Calculated properties

[CHGNet 0.3.0 (machine-learned potential)] blue gold (AuIn2), +1.5% uniaxial strain parallel to [110] (remark: without LO-TO splitting): highest phonon wavenumber at q = 0 (without LO–TO splitting) = 75 cm^-1
[GFN1-xTB (tight binding)] trigonal indium gallium aluminum phosphide In2GaAlP4 [P3m1], at a pressure of 4 GPa (remark: without LO-TO splitting): highest phonon wavenumber at q = 0 (without LO–TO splitting) = 413 cm^-1
[r2SCAN] monoclinic gallium scandium indium nitride GaScIn2N4 [Cm], under biaxial strain of +1% in the (100) plane (remark: without LO-TO splitting): highest phonon wavenumber at q = 0 (without LO–TO splitting) = 608 cm^-1
[PBEsol] hexagonal intermetallic Au3Ag2In [P-6m2] (remark: without LO-TO splitting): highest phonon wavenumber at q = 0 (without LO–TO splitting) = 168 cm^-1
[PET-MAD-S 1.6 (machine-learned potential)] trigonal Ti2Ge3C5 [P3m1] (remark: without LO-TO splitting): highest phonon wavenumber at q = 0 (without LO–TO splitting) = 755 cm^-1
[r2SCAN] epsilon1-copper germanide [Pmmn], under biaxial strain of +1% in the (010) plane (remark: without LO-TO splitting): highest phonon wavenumber at q = 0 (without LO–TO splitting) = 232 cm^-1
[PBEsol] orthorhombic scandium aluminum nitride Sc2AlN3 [Immm], at a pressure of 5 GPa (remark: without LO-TO splitting): highest phonon wavenumber at q = 0 (without LO–TO splitting) = 640 cm^-1
[r2SCAN] hexagonal CaCdOS [P63mc] (remark: without LO-TO splitting): highest phonon wavenumber at q = 0 (without LO–TO splitting) = 554 cm^-1
[PBEsol] trigonal Mg2Pb2SSe3 [P3m1], fixed Mg2Cd2SSe3 cell (remark: without LO-TO splitting): highest phonon wavenumber at q = 0 (without LO–TO splitting) = 367 cm^-1
[PBEsol] pyrochlore scandium disilicate, under biaxial strain of -3% in the (111) plane (remark: without LO-TO splitting): highest phonon wavenumber at q = 0 (without LO–TO splitting) = 962 cm^-1
[PBEsol] tetragonal yttrium scandium indium nitride Y2ScInN4 [P4/mmm], under biaxial strain of +1.5% in the (001) plane (remark: without LO-TO splitting): highest phonon wavenumber at q = 0 (without LO–TO splitting) = 501 cm^-1
[r2SCAN] cubic intermetallic CaAg2In [Fm-3m], at a pressure of 3 GPa (remark: without LO-TO splitting): highest phonon wavenumber at q = 0 (without LO–TO splitting) = 212 cm^-1
[LDA] tetragonal intermetallic ZrRhAg2 [I4/mmm] (remark: without LO-TO splitting): highest phonon wavenumber at q = 0 (without LO–TO splitting) = 222 cm^-1
[rVV10] rock-salt mercury sulfide [Fm-3m] (remark: without LO-TO splitting): highest phonon wavenumber at q = 0 (without LO–TO splitting) = 126 cm^-1; vs lab value: HgS (P3121): highest zone-centre phonon = 342 cm⁻¹ (Raman and infrared spectroscopy)
[PET-MAD-S 1.6 (machine-learned potential)] K2Na3H5 [C2/m] (remark: without LO-TO splitting): highest phonon wavenumber at q = 0 (without LO–TO splitting) = 917 cm^-1
[EAM (force field)] orthorhombic intermetallic Pd5Ag3 [Cmmm], +0.8% uniaxial strain parallel to [010] (remark: without LO-TO splitting): highest phonon wavenumber at q = 0 (without LO–TO splitting) = 202 cm^-1
[PBEsol] tetragonal zirconium palladium aluminum antimonide Zr2Pd2AlSb [I-42d] (remark: without LO-TO splitting): highest phonon wavenumber at q = 0 (without LO–TO splitting) = 293 cm^-1
[SG4] cubic perovskite BaMoO3 [Pm-3m] (remark: without LO-TO splitting): highest phonon wavenumber at q = 0 (without LO–TO splitting) = 560 cm^-1
[PET-OMAD-S (machine-learned potential)] orthorhombic cesium palladium telluride Cs2PdTe2 [Immm] (remark: without LO-TO splitting): highest phonon wavenumber at q = 0 (without LO–TO splitting) = 198 cm^-1
[GFN1-xTB (tight binding)] eta-Ti3N2 [R-3m], at a pressure of 15 GPa (remark: without LO-TO splitting): highest phonon wavenumber at q = 0 (without LO–TO splitting) = 461 cm^-1
[PET-OMat-S (machine-learned potential)] trigonal intermetallic CoAgSn2 [P-3m1] (remark: without LO-TO splitting): highest phonon wavenumber at q = 0 (without LO–TO splitting) = 200 cm^-1
[PBEsol] trigonal scandium indium gallium oxide Sc2InGaO6 [P-3m1] (remark: without LO-TO splitting): highest phonon wavenumber at q = 0 (without LO–TO splitting) = 652 cm^-1
[vdW-DF2] Rb2AsOF5 [I4mm] (remark: without LO-TO splitting): highest phonon wavenumber at q = 0 (without LO–TO splitting) = 782 cm^-1
[PBEsol] tetragonal intermetallic Ti6IrPd [I4/mmm] (remark: without LO-TO splitting): highest phonon wavenumber at q = 0 (without LO–TO splitting) = 286 cm^-1
[HSE06] MgCd2ZnS4 [R3m] (remark: without LO-TO splitting): highest phonon wavenumber at q = 0 (without LO–TO splitting) = 376 cm^-1
[rev-vdW-DF2] monoclinic Bi2S2Te [C2/m], -0.75% uniaxial strain parallel to [100] (remark: without LO-TO splitting): highest phonon wavenumber at q = 0 (without LO–TO splitting) = 234 cm^-1
[r2SCAN] rhombohedral magnesium cadmium selenide Mg4CdSe5 [R3m] (remark: without LO-TO splitting): highest phonon wavenumber at q = 0 (without LO–TO splitting) = 328 cm^-1
[LDA] hexagonal zirconium hafnium nitride ZrHfN2 [P-6m2] (remark: without LO-TO splitting): highest phonon wavenumber at q = 0 (without LO–TO splitting) = 676 cm^-1
[r2SCAN] monoclinic In3AlAsSb3 [Pm] (remark: without LO-TO splitting): highest phonon wavenumber at q = 0 (without LO–TO splitting) = 306 cm^-1
[PBEsol] Ti3Mo [Immm] (remark: without LO-TO splitting): highest phonon wavenumber at q = 0 (without LO–TO splitting) = 242 cm^-1
[HSE06] Ta4W [R-3m], -4.5% uniaxial strain along [11-20], other dimensions held (remark: without LO-TO splitting): highest phonon wavenumber at q = 0 (without LO–TO splitting) = 193 cm^-1
[HSE06] tetragonal intermetallic MgCd2Sn [P4/mmm], fixed MgAg2Sn cell (remark: without LO-TO splitting): highest phonon wavenumber at q = 0 (without LO–TO splitting) = 231 cm^-1